First-principles data

Compound, Symmetry, Theory, Result, measured
BaPt4As6, "C2/c, monoclinic", r²SCAN, b-axis hole effective mass 0.36 m₀; hole effective mass along a direction 23° from [10−1] 0.37 m₀; hole effective mass along a direction 4° from [101] 0.55 m₀, -
Ni12Sn3Si, "P4/mmm, tetragonal", r²SCAN, modulus of rigidity 92.5 GPa; elastic modulus (E) 240 GPa; lateral contraction ratio ν 0.30; density 9.41 g cm⁻³; bulk modulus B 197 GPa; Ranganathan–Ostoja-Starzewski anisotropy index 0.32, -
Sr3Zn3Ga8, "C2/m, monoclinic", r²SCAN, Sr 4d contribution to N(EF) in states per eV per Sr atom 0.36; Zn 3d contribution to N(EF) in states per eV per Zn atom 0.013; Ga 4s contribution to N(EF) in states per eV per Ga atom 0.072; Ga 4p contribution to N(EF) in states per eV per Ga atom 0.33, -
BiSb3Te6, "R-3m, rhombohedral", HSE, computed Eg^dir 0.52 eV; computed band gap in the presence of spin-orbit coupling 0.10 eV; computed minimum direct band gap with spin-orbit coupling 0.10 eV, "BiSb3Te6 (alloy, R-3m): band gap 0.17 eV (FTIR absorption edge)"
CaEuBr4, "P2/m, monoclinic", r²SCAN+rVV10, mean atomic volume 33.7 Å^3/atom, -
FrInTe, "Cmcm, orthorhombic", r²SCAN+rVV10, mean atomic volume 42.6 Å^3/atom, -
LiNiCr4Se8, F-43m, r²SCAN, mean atomic volume 20.3 Å^3/atom, -
LiAcHf2N4, "Cmcm, orthorhombic", r²SCAN shifted to the HSE06 gap, long-wavelength limit of the optical refractive index n∞ 2.81; electronic dielectric constant 7.92; index of refraction n for 589 nm light 3.18; double refraction at long wavelengths 0.180; birefringence Δn at 589 nm 0.634; absorption threshold for vertical transitions at α = 1 μm⁻¹ 1.65 eV, -
V5GaAl2, "I4/mmm, tetragonal", r²SCAN, heat of formation -0.23 eV per atom, -
C12H44Cl12In2N6O4, P-1, r²SCAN+rVV10, mean atoms-in-molecules (AIM) basin volume for N 10.2 Å3; mean atoms-in-molecules (AIM) basin volume for H 4.3 Å3; mean atoms-in-molecules (AIM) basin volume for In 13.5 Å3; mean atoms-in-molecules (AIM) basin volume for C 7.9 Å3; mean atoms-in-molecules (AIM) basin volume for O 20.3 Å3; mean atoms-in-molecules (AIM) basin volume for Cl 32.2 Å3, -
CsPuSnTe3, "P2_1/m, monoclinic", r²SCAN+rVV10, Cs 5p orbital occupancy per atom 6.0; occupied Cs 5p band center relative to the valence band maximum -8.99 eV; Pu 6d orbital occupancy per atom 2.1; Pu 5f orbital occupancy per atom 5.3; occupied Pu 5f band center relative to the valence band maximum -0.78 eV; Sn 5s orbital occupancy per atom 1.7, -
BaSr4Al9, "R-3m, rhombohedral", r²SCAN, compression modulus 45 GPa, -
CuAgIn4, "I4/mcm, tetragonal", r²SCAN, ħω_p 6.24 eV; rms Fermi velocity ⟨v_F²⟩^(1/2) 9.57 ×10⁵ m/s; ρλ 13.2 ×10⁻¹⁶ Ω m²; lowest Drude plasma frequency 6.09 eV; largest principal value of ωp 6.52 eV; electrical resistivity times electron mean free path (ρ·λ) for transport along the best axis 12.7 ×10⁻¹⁶ Ω m², -
Nd2Bi, I4/mmm, r²SCAN+rVV10, compression modulus 58 GPa, -
Zr2RhGa2, C2/m, r²SCAN, NN Rh–Ga separation 2.44 Å; nearest-neighbour spacing d(Ga–Ga) 2.51 Å; NN Zr–Ga separation 2.80 Å, -
TiNbNi14, "P4/mmm, tetragonal", r²SCAN, Vzz at the Ti nucleus -0.39 ×10²¹ V/m²; asymmetry parameter of the electric field gradient at Ti 0.00; magnitude of CQ(Ti) 2.30 MHz; highest pure quadrupole resonance frequency of titanium 0.494 MHz; Vzz at the Nb nucleus -0.63 ×10²¹ V/m²; asymmetry parameter of the electric field gradient at Nb 0.00, -